LuGa2Al4P7 (Imm2) / hybrid DFT (HSE06) / calculated smallest direct gap: 2.008 eV
Al7As3Sb4 (R3), lattice fixed to that of Ga7As3Sb4 / hybrid DFT (HSE06) / calculated smallest direct gap: 2.363 eV
MgSnS3 (R-3) / PBE0 / calculated smallest direct gap: 3.249 eV
ZnAl2Se4 (R-3m) / HSE06+D3 / calculated smallest direct gap: 2.143 eV / hole mass (harmonic mean over directions): 0.653 m_e; vs experiment: ZnAl2Se4 (I-4): band gap 3.52 eV (at 13 K, by optical spectroscopy, on a single crystal)
C8H4N2 (P2_1/c), 1.5 GPa / DD-RSH-CAM / calculated smallest direct gap: 5.473 eV
scandium niobate (Cmmm) / DSH / calculated smallest direct gap: 4.435 eV; vs experiment: ScNbO4 (monoclinic wolframite-type, P2/c): band gap 4.8 eV (powder, UV-vis diffuse reflectance)
magnesium titanate (P4mm) / DFT (LDA) / calculated smallest direct gap: 3.111 eV; vs experiment: MgTiO3 (R-3): band gap 3.7 eV (298 K)
CsRb4CuSb2 (R-3m) / GLLB-SC / calculated smallest direct gap: 2.733 eV
C4H5BrClN3 (P-1) / HSE06+D3 / calculated smallest direct gap: 3.546 eV
Lu2NbVO8 (C2), 3 GPa / DFT (PBEsol) / calculated smallest direct gap: 2.558 eV
CsRbSrH4 (Cmcm) / rVV10 / calculated smallest direct gap: 2.769 eV
wurtzite BeO (P63mc) / hybrid DFT (HSE06) / calculated smallest direct gap: 9.506 eV; vs experiment: band gap 10.5 eV
C8H12O4 (P-1), at 2 GPa / r2SCAN+D3(BJ) / calculated smallest direct gap: 3.634 eV
Mg7S5Se2 (R-3m), -2.4% (0001) biaxial strain / hybrid DFT (HSE06) / calculated smallest direct gap: 3.836 eV / energy relative to the unstrained cell: 11.71 meV/atom / mean in-plane stress, positive in tension: -4.416 GPa
Cd3Zn2Te5 (I-4m2) / DFT (PBEsol) / calculated smallest direct gap: 0.778 eV; vs experiment: Zn0.40Cd0.60Te (alloy, F-43m): band gap 1.84 eV (film, 4.5 K, exciton photoluminescence plus binding energy)
ε-oxygen (O), 6 GPa / HSE06+D3(BJ) / calculated smallest direct gap: 1.658 eV
YScO3 (Pnma), +0.5% uniaxial strain along [100] / DFT (r2SCAN) / calculated smallest direct gap: 5.037 eV
Pb2HgSTeSe (Cm) / rVV10 / calculated smallest direct gap: 0.582 eV
Al3NP2 (P3m1) / B3LYP / calculated smallest direct gap: 1.547 eV
CaTiPb2O6 (F-43m) / DFT (r2SCAN) / calculated smallest direct gap: 2.398 eV
Ca2ScNbO6 (Fm-3m), lattice fixed to that of Sr2ScNbO6 / DFT (r2SCAN) / calculated smallest direct gap: 3.211 eV
Na2In2S3Te (C2), on the lattice of Ag2In2S3Te / M06 / calculated smallest direct gap: 3.372 eV
K2NiF4-type Ca2GeO4 (I4/mmm) / TPSS / calculated smallest direct gap: 3.567 eV
Ga2TeSe (P3m1) / rev-vdW-DF2 / calculated smallest direct gap: 0.233 eV; vs experiment: GaTe0.5Se0.5 (alloy, monoclinic, C2/m): band gap 1.8 eV (nanostructure, photoluminescence)